Computed values

| formula | space group | case | theory | remark | result | lab value |
|---|---|---|---|---|---|---|
| cubic strontium titanate | - | +2% [001] uniaxial strain | PBE | - | lowest zone-center optical phonon frequency (negative if imaginary) -210.3 1/cm | - |
| alpha-cristobalite silica | #92 | +0.75% equibiaxial strain in (001) | LDA | - | ε$_{∞}$ (isotropic average) 2.248; directionally averaged long-wavelength refractive index 1.499; birefringence Δn (n$_{e}$ − n$_{o}$) -0.005 | unstrained SiO2 (P41212): electronic permittivity = 2.2 (along c); unstrained SiO2 (cristobalite, P41212): refractive index = 1.48 (average index); unstrained SiO2 (β-cristobalite (low), P41212): size of the birefringence = 0.003 (at 589 nm) |
| PtIrCu2 | R3m | - | SevenNet-l3i5 (machine-learned potential) | without LO-TO splitting | highest Γ-point phonon frequency 237 1/cm | - |
| ReB2-type ruthenium diboride | - | - | PBEsol | - | enthalpy of formation -0.31 eV atom⁻¹ | - |
| Na2YAuF6 | Fm-3m | - | PBEsol+SOC | doubtful | hole effective mass (harmonic mean over directions) 2.608 mₑ | - |
| Cd$_{7}$Si | #123 | - | PBEsol | without LO-TO splitting | highest Γ-point phonon frequency 145 1/cm | - |
| fluorite-type cobalt disilicide | - | +1% equibiaxial strain in (001) | RPBE | - | mean atomic volume 13.2 Å^3/atom | unstrained CoSi2 (Fm-3m): volume = 12.87 Å³/atom (diffraction) |
| NaSnP | #186 | - | PBE | without LO-TO splitting | highest Γ-point phonon frequency 308 1/cm | - |
| calcium iodide (CaI$_{2}$) | #58 | -0.8% [010] uniaxial strain | PBEsol | - | mean atomic volume 39.7 Å^3/atom | - |
| NaLiTa2O6 | R3 | +0.75% uniaxial strain along [0001] | MACE-MPA-0 (machine-learned potential) | - | E$_{strained}$ − E$_{unstrained}$ 0.358 meV per atom; uniaxial stress (+ tensile, − compressive) 1.310 GPa | - |
| wurtzite Si$_{0.5}$Ge$_{0.5}$ | - | biaxially strained by +3.6% in the (0001) plane, cell otherwise fixed | MACE-MPA-0 (machine-learned potential) | - | E$_{strained}$ − E$_{unstrained}$ 30.30 meV per atom; average in-plane stress (σ$_{xx}$ + σ$_{yy}$)/2 (tensile > 0) 5.612 GPa | - |
| rocksalt zinc oxide | - | biaxially strained by +4.5% in the (001) plane, cell otherwise fixed | LDA | - | theoretical direct gap E$_{g}$,dir 1.949 eV | unstrained ZnO (wurtzite, P63mc): band gap = 3.37 eV |
| Nb$_{3}$Co$_{3}$SnGeSi$_{2}$ | #6 | +2% [100] uniaxial strain | r2SCAN | doubtful: the cells may differ in a second way, such as a distortion that only some of them made, so their differences needn't come from the stated change | unit cell dimension b 3.598 Å; lattice parameter c 6.885 Å; smallest first-neighbour distance of cobalt 2.217 Å; distance from Co to its farthest first-shell neighbor 2.628 Å; avg. transverse strain ε$_{T}$ -0.728 % | - |
| Ti4Co5Ni | P4/mmm | -1% biaxial strain in the (110) plane | PET-OMat-S (machine-learned potential) | - | E$_{strained}$ − E$_{unstrained}$ 2.311 meV per atom; average in-plane stress (σ$_{xx}$ + σ$_{yy}$)/2 (tensile > 0) -2.990 GPa | - |
| B$_{4}$N$_{3}$P | #38 | - | rVV10 | - | mean atomic volume 10.8 Å^3/atom | - |
| alpha-PbO2-type SnO2 | Pbcn | - | HSE06@PBE | - | theoretical bandgap 3.03 eV | SnO2 (Pbcn): band gap = 3.74 eV (film, optical transmission) |
| ZrSiC$_{2}$ | #186 | - | PBE0 | - | theoretical bandgap 2.16 eV | - |
| MgCoAu | #38 | - | PBE | - | N(E$_{F}$) 0.692 states/eV per atom; spin polarisation in the vicinity of the Fermi level -50.17 %; largest on-site spin moment 1.629 μ_B | - |
| InBi | P63/mmc | - | PBE | - | density ρ 8.435 g/cm3; mean nearest-neighbour distance 3.178 Å; cell parameter a 4.333 Å; lattice parameter c 7.841 Å; closest interatomic contact involving bismuth 3.178 Å | - |
| beta-TaNO | - | -2.4% [001] uniaxial strain | r2SCAN | doubtful | hole effective mass (harmonic mean over directions) 1.239 mₑ | - |
| Ge$_{2}$P$_{2}$Te | - | two-dimensional structure | PBEsol | without LO-TO splitting | highest Γ-point phonon frequency 372 1/cm | - |
| HfSnS$_{2}$Se$_{2}$ | #156 | - | rVV10 | - | mean atomic volume 24.8 Å^3/atom | - |
| AuCuSn$_{8}$ | #21 | - | revPBE | - | density of states within about 0.2 eV of the Fermi energy 0.444 states/eV per atom | - |
| V$_{6}$RuGe | #200 | - | MACE-MPA-0 (machine-learned potential) | - | enthalpy of formation -0.31 eV atom⁻¹ | - |